Formula; Space group; Case; experiment; Functional; Remark; Result
SnSi₂Ge₃; #156; at 2 GPa; -; LDA (VWN); -; density of states within about 0.2 eV of the Fermi energy 0.066 states/eV per atom
TiGe; #194; on the lattice of SnGe; -; r2SCAN meta-GGA; doubtful; "density of states within about 0.2 eV of the Fermi energy 0.445 states/eV per atom; Fermi-surface average of v_F 3.172 10⁵ m/s"
BiTe; Fm-3m; -; -; RPBE; -; "density of states within about 0.2 eV of the Fermi energy 0.859 states/eV per atom; Fermi-surface average of v_F 11.21 10⁵ m/s"
rock-salt LuS; Fm-3m; -; -; r²SCAN+rVV10; -; "density of states within about 0.2 eV of the Fermi energy 0.390 states/eV per atom; Fermi-surface average of v_F 9.969 10⁵ m/s"
Rb₂AuSbI₆; #123; -; -; WC; doubtful; density of states within about 0.2 eV of the Fermi energy 0.194 states/eV per atom
Bi₂InN₃; #71; -; -; DFT (PBEsol); -; density of states within about 0.2 eV of the Fermi energy 0.098 states/eV per atom
CrMoN₂; #187; on the lattice of TiMoN2; -; DFT-LDA; -; "density of states within about 0.2 eV of the Fermi energy 0.756 states/eV per atom; Fermi-surface average of v_F 2.476 10⁵ m/s; spin polarization around the Fermi energy 39.38 %; highest spin magnetic moment among all atomic sites 0.916 Bohr magnetons"
IrNi₂Cu₂; #166; -; -; WC; -; density of states within about 0.2 eV of the Fermi energy 1.029 states/eV per atom
FeNi₃; #65; -; FeNi3 (Pm-3m): ordered moment 2.97 μB (for Fe, neutron diffraction); revTPSS; -; "density of states within about 0.2 eV of the Fermi energy 0.951 states/eV per atom; spin polarization around the Fermi energy -68.12 %; highest spin magnetic moment among all atomic sites 2.730 Bohr magnetons"
Hf₂CN; #166; -; -; r2SCAN meta-GGA; -; "density of states within about 0.2 eV of the Fermi energy 0.211 states/eV per atom; Fermi-surface average of v_F 9.460 10⁵ m/s"
Hf₂Ti₂VSi₃; #6; +1.5% biaxial strain in the (010) plane; -; DFT (PBEsol); -; "density of states within about 0.2 eV of the Fermi energy 0.680 states/eV per atom; spin polarization around the Fermi energy 1.69 %; highest spin magnetic moment among all atomic sites 0.588 Bohr magnetons"
Zr₂Pd₃AlCl₂; #119; on the lattice of Ti2Pd3AlCl2; -; PBE+D3(BJ); -; density of states within about 0.2 eV of the Fermi energy 0.588 states/eV per atom
La; #229; -; -; r²SCAN+rVV10; -; "density of states within about 0.2 eV of the Fermi energy 2.718 states/eV per atom; Fermi-surface average of v_F 2.988 10⁵ m/s; E − E_hcp 94.98 meV atom⁻¹"
Ti2CN; R-3m; +4.5% uniaxial strain along [1-100]; -; revTPSS; -; "density of states within about 0.2 eV of the Fermi energy 0.338 states/eV per atom; Fermi-surface average of v_F 5.885 10⁵ m/s"
Ti2Ta2Ru5Al; Amm2; -; -; r2SCAN meta-GGA; doubtful; density of states within about 0.2 eV of the Fermi energy 0.290 states/eV per atom
L12 NbRu₃; #221; at 5 GPa; -; r²SCAN+rVV10; -; "density of states within about 0.2 eV of the Fermi energy 1.019 states/eV per atom; Fermi-surface average of v_F 5.297 10⁵ m/s"
NbW₂GeSi₅; #8; -; -; SCAN; -; density of states within about 0.2 eV of the Fermi energy 0.252 states/eV per atom
TaInSe2; P-6m2; on the lattice of TaInS2; -; DFT (PBE); -; "density of states within about 0.2 eV of the Fermi energy 0.309 states/eV per atom; Fermi-surface average of v_F 4.565 10⁵ m/s; ħω_p (directional average) 2.888 eV; basal-plane Drude plasma energy ħω_p 2.990 eV; intraband plasma energy for polarisation parallel to the c axis 2.673 eV; direction-averaged resistivity scaling figure of merit (ρ_0λ) 29.56 10⁻¹⁶ Ω m²"
NbCo₂Cu; #156; -; -; DFT (PBEsol); -; "density of states within about 0.2 eV of the Fermi energy 0.919 states/eV per atom; Fermi-surface average of v_F 3.070 10⁵ m/s; spin polarization around the Fermi energy -48.50 %; highest spin magnetic moment among all atomic sites 1.642 Bohr magnetons"
TaVN2; P-6m2; -2.4% biaxial strain in the (10-10) plane; -; SCAN; -; density of states within about 0.2 eV of the Fermi energy 0.074 states/eV per atom
TiTaRu2; P4/mmm; -0.5% uniaxial strain along [001]; -; DFT (PBE); -; "density of states within about 0.2 eV of the Fermi energy 0.825 states/eV per atom; Fermi-surface average of v_F 2.926 10⁵ m/s; ΔE vs. the undeformed cell 0.088 meV atom⁻¹; longitudinal stress in uniaxial tension (+) or compression (−) -0.577 GPa"
Zr2Nb3CN4; Immm; -; -; DFT (PBE); doubtful: the k-mesh, or the interpolation on it, may be too coarse; density of states within about 0.2 eV of the Fermi energy 0.421 states/eV per atom
Mg₂PdAg; #123; -; -; r2SCAN meta-GGA; -; "density of states within about 0.2 eV of the Fermi energy 0.328 states/eV per atom; Fermi-surface average of v_F 10.05 10⁵ m/s"
Mn₂PF; #166; -; -; DFT-LDA; not the ground state; "density of states within about 0.2 eV of the Fermi energy 0.819 states/eV per atom; Fermi-surface average of v_F 2.762 10⁵ m/s; spin polarization around the Fermi energy -35.73 %; highest spin magnetic moment among all atomic sites 3.276 Bohr magnetons"
MgW; Cmmm; -1% biaxial strain in the (010) plane; -; DFT (PBEsol); -; "density of states within about 0.2 eV of the Fermi energy 0.534 states/eV per atom; ΔE vs. the undeformed cell 2.911 meV atom⁻¹; mean biaxial stress (tension positive) -2.742 GPa"
Zr₃VN; #63; -; -; optB88-vdW; -; "density of states within about 0.2 eV of the Fermi energy 0.879 states/eV per atom; spin polarization around the Fermi energy 3.67 %; highest spin magnetic moment among all atomic sites 1.746 Bohr magnetons"
HfMnB; #189; -; -; optB88-vdW; -; "density of states within about 0.2 eV of the Fermi energy 0.628 states/eV per atom; spin polarization around the Fermi energy -24.84 %; highest spin magnetic moment among all atomic sites 1.523 Bohr magnetons"
VPt3; Pm-3m; -; -; DFT-LDA; -; "density of states within about 0.2 eV of the Fermi energy 1.059 states/eV per atom; Fermi-surface average of v_F 2.721 10⁵ m/s; spin polarization around the Fermi energy 72.72 %; G_H 131.0 GPa; isotropic Young's modulus in the Voigt–Reuss–Hill (VRH) scheme 342.1 GPa; elastic stiffness coefficient c11 421.3 GPa"
Hg₂SnSe₂Te; #44; -; -; DFT (PBE); -; density of states within about 0.2 eV of the Fermi energy 0.303 states/eV per atom
PtNiGeSi; #26; -; -; LAK; -; density of states within about 0.2 eV of the Fermi energy 0.249 states/eV per atom
CsCl-type AuLi; -; -; -; DFT (PBE); -; "density of states within about 0.2 eV of the Fermi energy 0.236 states/eV per atom; Fermi-surface average of v_F 9.141 10⁵ m/s"
Ge₃CdS₂Te₂; #123; -; -; DFT (PBE); doubtful; density of states within about 0.2 eV of the Fermi energy 0.167 states/eV per atom